Computed values

DFT-PBEsol predicts that KNaCu2Se2 in #164 (-2% (0001) biaxial strain) (remark: without LO-TO splitting) has a maximum zone-center phonon frequency (no LO-TO splitting) of 239 cm^-1.
PBEsol+U gives BaCdOS in P63mc a Hill-averaged shear modulus GH of 22.05 GPa, an aggregate Young's modulus Y (VRH) of 58.55 GPa, a single-crystal elastic constant C11 of 95.93 GPa, a single-crystal elastic constant C12 of 51.35 GPa and a single-crystal elastic constant C13 of 41.65 GPa.
DFT-HSE06 gives powellite (CaMoO4) (+1% (001) biaxial strain) a computed energy gap of 4.89 eV. In experiments on unstrained CaMoO4 (I41/a), the band gap is 3.87 eV (powder, optical band gap).
PET-OMat-S (machine-learned potential) predicts that NbIrGa in P-62m has a Hill-averaged shear modulus GH of 87.65 GPa, an aggregate Young's modulus Y (VRH) of 229.1 GPa, a single-crystal elastic constant C11 of 326.1 GPa, a single-crystal elastic constant C12 of 164.0 GPa, a single-crystal elastic constant C13 of 113.6 GPa and a single-crystal elastic constant C33 of 346.6 GPa.
DSH gives CdHgS2 in #5 a computed energy gap of 1.63 eV.
WC predicts that ZrTiN2 in #51 (remark: doubtful: it includes the strain energy of another functional's geometry) has a formation energy per atom of -1.77 eV per atom.
PBEsol+SOC predicts that MnCo2Al in Fm-3m (+1.2% biaxial strain in the (111) plane) has a N(E) within ~0.2 eV of EF of 0.576 states/eV per atom, a maximum site-projected spin moment of 2.673 Bohr magnetons and a largest absolute orbital contribution to an atom's magnetic moment of 0.016 Bohr magnetons.
r²SCAN+D3(BJ) gives KMg4As3 in #166 (remark: without LO-TO splitting) a maximum zone-center phonon frequency (no LO-TO splitting) of 360 cm^-1.
HSE12 gives LaCoNiP2 in #119 (remark: doubtful: it relaxed to a cell whose proportions differ from the given one's by over 8%) a computed energy gap of 0.00 eV.
DFT-HSE06 gives Au3TaSSe3 in #160 (cell parameters taken from Ag3TaSSe3) a computed minimum direct band gap of 1.910 eV.
PET-MAD-S 1.6 (machine-learned potential) gives NaAcTe2 in #194 a Hill-averaged shear modulus GH of 9.37 GPa, an aggregate Young's modulus Y (VRH) of 25.03 GPa, a single-crystal elastic constant C11 of 47.20 GPa, a single-crystal elastic constant C12 of 15.72 GPa, a single-crystal elastic constant C13 of 13.17 GPa and a single-crystal elastic constant C33 of 51.12 GPa.
r²SCAN+rVV10 predicts that ScAl3Si2O10 in #34 has an average volume per atom of 11.3 Å3/atom.